- SnSi4C3Ge2 [P3m1], Ga substituting for Si (site 4 of 4), 8.33% Ga: r²SCAN+D3(BJ) electronic density of states near the Fermi level (within about 0.4 eV) 0.068 states/eV per atom
- Hf2TiCN2 [P-3m1, trigonal], neutral titanium vacancy defect, 24-atom cell: DFT (LDA) electronic density of states near the Fermi level (within about 0.4 eV) 0.205 states/eV per atom
- YAuCu4 [F-43m, cubic]: DFT-PBEsol electronic density of states near the Fermi level (within about 0.4 eV) 0.496 states/eV per atom
- Sn4GeSi3 [Pm]: revTPSS electronic density of states near the Fermi level (within about 0.4 eV) 0.116 states/eV per atom
- Ta2VC3 [I4/mmm, tetragonal], scandium at the tantalum position, 25% Sc: DFT (LDA) electronic density of states near the Fermi level (within about 0.4 eV) 0.433 states/eV per atom
- CuAl7 [P2/m, monoclinic]: PW91 electronic density of states near the Fermi level (within about 0.4 eV) 0.384 states/eV per atom
- CaCuP [P63/mmc], Zn substituting for Cu, 1 in 8: DFT-PBE (remark: doubtful) electronic density of states near the Fermi level (within about 0.4 eV) 0.230 states/eV per atom
- SRO (SrRuO3) [I4/mcm, tetragonal]: DFT-PBE electronic density of states near the Fermi level (within about 0.4 eV) 0.503 states/eV per atom, spin polarization near the Fermi level -27.96 %, maximum local spin moment 1.316 μ_B; vs measured: SrRuO3 (Pnma): ordered moment 1.4 μB (for Ru, neutron powder diffraction)
- Rh3Si2 [P-3m1, trigonal], platinum at the rhodium position (12-fold site), 1 in 18: DFT-PBEsol electronic density of states near the Fermi level (within about 0.4 eV) 0.222 states/eV per atom
- Ga6AsP2Sb3 [P31m]: DFT-PBE electronic density of states near the Fermi level (within about 0.4 eV) 0.069 states/eV per atom, enthalpy of mixing ΔH_mix from the P3m1 end members Ga2AsSb and Ga2PSb -1.317 meV per atom
- silver (Ag): MS2 (remark: doubtful) electronic density of states near the Fermi level (within about 0.4 eV) 0.261 states/eV per atom
- Fe3Sn [Fm-3m, cubic]: revTPSS electronic density of states near the Fermi level (within about 0.4 eV) 0.858 states/eV per atom, spin polarization near the Fermi level -42.93 %, maximum local spin moment 2.551 μ_B; vs measured: Fe3Sn (D0_19, P63/mmc): ordered moment 2.27 μB (for Fe, 77 K)